Task: estimate the r²SCAN result for cubic Pt₃Al ((001)-plane biaxial strain: -3.6%, cell clamped out of plane).
Answer: lowest q = 0 optical phonon frequency ν_opt (minus sign if imaginary) 119.3 cm⁻¹

Q: What does r²SCAN give for ZrPdAg₂ (space group #139)?
A: The lowest q = 0 optical phonon frequency ν_opt (minus sign if imaginary) is 109.3 cm⁻¹, the ab-plane electron-phonon resistivity at 300 K is 40.15 μΩ cm, the phonon contribution to the c-axis resistivity at 300 K is 127.5 μΩ cm, the electron-phonon coupling strength λ is 0.589 and the mean free path of electrons at 300 K is 4.836 nm.

Measurements on Mg2GeO4 (Fd-3m) find a refractive index of 1.769 (powder, at 589 nm, grain immersion in white light).
Task: estimate the r²SCAN result for magnesium orthogermanate (Mg₂GeO₄) (space group #74).
Answer: lowest q = 0 optical phonon frequency ν_opt (minus sign if imaginary) 160.2 cm⁻¹, direction-averaged optical dielectric constant 3.161 and isotropically averaged refractive index n(λ → ∞) 1.778

Task: estimate the HSE result for perovskite magnesium metagermanate.
Answer: lowest q = 0 optical phonon frequency ν_opt (minus sign if imaginary) -39.11 cm⁻¹

Task: estimate the optB88-vdW result for Bi₂PS (space group #166).
Answer: lowest q = 0 optical phonon frequency ν_opt (minus sign if imaginary) 56.81 cm⁻¹

Q: What does HSE give for WVN (space group #156)?
A: The lowest q = 0 optical phonon frequency ν_opt (minus sign if imaginary) is 164.5 cm⁻¹.

Q: What does GGA-PBEsol give for In₂Ga₄NP₄As (space group #1) (biaxial ε∥ = +0.5%, (100) plane)?
A: The lowest q = 0 optical phonon frequency ν_opt (minus sign if imaginary) is 63.14 cm⁻¹.

Q: What does HSE give for FeCu₂Ga₄ (space group #139) (biaxial ε∥ = -1%, (100) plane)?
A: The lowest q = 0 optical phonon frequency ν_opt (minus sign if imaginary) is 75.71 cm⁻¹.

Q: What does SOGGA give for ordered CoGa₀.₅Al₀.₅ (space group #225)?
A: The lowest q = 0 optical phonon frequency ν_opt (minus sign if imaginary) is 235.2 cm⁻¹.

Q: What does HSE06+D3(BJ) give for ZrTaSnTe₆ (space group #156)?
A: The lowest q = 0 optical phonon frequency ν_opt (minus sign if imaginary) is 25.49 cm⁻¹.

Task: estimate the GGA-PBEsol result for Mg₄HfSiO₈ (space group #216).
Answer: lowest q = 0 optical phonon frequency ν_opt (minus sign if imaginary) 148.0 cm⁻¹, direction-averaged optical dielectric constant 3.399, κl,avg (300 K) 7.389 W m-1 K-1, directionally averaged lattice thermal conductivity at 300 K without isotope scattering 7.444 W m-1 K-1, isotropically averaged refractive index n(λ → ∞) 1.844 and optical birefringence (extraordinary minus ordinary) 0.000

Q: What does PET-OMat-S (machine-learned potential) give for La₂RuTe (space group #166)?
A: The lowest q = 0 optical phonon frequency ν_opt (minus sign if imaginary) is -67.66 cm⁻¹.